Computed values

At the mBEEF level, B1 Cu1 Ti1 [P-3m1, no. 164] (on the lattice of TiAuB) shows a calculated band gap of 0.0 eV.
According to r²SCAN, Mg2 Na1 P2 Rb1 [P4mm, no. 99] has a calculated band gap of 1.7 eV.
At the HSE level, CdSe [Cmc21] shows a calculated band gap of 1.6 eV. Experiment gives CdSe (phase not stated) a band gap of 1.8 eV (300 K, direct; wurtzite or zinc blende not distinguished).
At the PBEsol0+SOC level, Ba4SbI2Cl3 [Cm] shows a calculated band gap of 2.5 eV.
At the WC level, wurtzite AlN [P63mc] (+2.25% shear strain between [0001] and [1-100]) shows a calculated band gap of 4.2 eV. As measured, unstrained AlN (adamantine, P63mc) has a band gap of 6.2 eV (300 K).
According to rMGGAC, GaAlN2 [Pmmn] (at 4 GPa) (remark: doubtful: the run may have ended in a false, metastable or unconverged electronic or spin state) has a calculated band gap of 3.9 eV.
According to r2SCAN+rVV10, Mg5ZnS2Te4 [Cm] has a calculated band gap of 2.2 eV.
According to LC-ωPBE+SOC, LaScO4 [Cm] has a calculated band gap of 10.7 eV.
According to HSE, L10 CoPt (+2.4% uniaxial strain along [110], other dimensions held) has a calculated band gap of 0.0 eV. Experiment gives unstrained CoPt (phase not stated) a band gap of 0 eV (metallic, no gap).
At the v2-sregTM level, 33R-SiC [R3m] (+1% biaxial strain in the (11-20) plane) shows a calculated band gap of 2.0 eV. Experimentally, unstrained SiC (33R, R3m) has a band gap of 3.0 eV.
At the HSE12s level, Ge5 S1 Se2 Te2 [Cm, no. 8] shows a calculated band gap of 0.6 eV.
At the HSE level, Mo1 S4 V1 [P-6m2, no. 187] (remark: doubtful) shows a calculated band gap of 0.2 eV.
According to B1WC, rock-salt caesium bromide has a calculated band gap of 5.5 eV. As measured, CsBr (CsCl type, Pm-3m) has a band gap of 7.3 eV (mostly low-temperature values).
At the WC level, CsRbHCl [R3m] shows a calculated band gap of 3.2 eV.
At the HISS level, Ir2Ni4In2BC [I4/mmm] shows a calculated band gap of 0.0 eV.
According to r²SCAN, delafossite YCuO$_2$ [R-3m, no. 166] has a calculated band gap of 3.0 eV. In experiments on YCuO2 (phase not stated), the optical gap is 3.5 eV.
At the HSE level, Mg2OS [Pmmn] (-0.8% biaxial strain in the (001) plane) shows a calculated band gap of 4.3 eV.
According to LDA, Mg1 O4 Zn3 [Cmmm, no. 65] (-3.6% uniaxial strain along [100]) has a calculated band gap of 1.5 eV. As measured, Mg1 O4 Zn3 (alloy, P63mc) has a band gap of 3.83 eV (film, optical absorption).
According to HSE, Bi1 Ca2 O6 Sb1 [R-3, no. 148] (at 2 GPa) has a calculated band gap of 3.8 eV.
According to HSE, zircon-type lutetium orthoarsenate has a calculated band gap of 5.8 eV.
At the HSE level, C4 Ge1 Si4 Sn1 [I-4, no. 82] shows a calculated band gap of 1.7 eV.
At the vdW-DF-C09 level, zinc-blende ZnSe [F-43m, no. 216] (+1.12% shear strain between [110] and [001]) shows a calculated band gap of 1.3 eV. In experiments on unstrained ZnSe (sphalerite, F-43m), the band gap is 2.58 eV (at Γ).
According to HSE, CdTi [P-6m2] has a calculated band gap of 0.0 eV.
At the r2SCAN+rVV10 level, PtSeSO8 [Cm] (+0.8% biaxial strain in the (010) plane) shows a calculated band gap of 2.2 eV.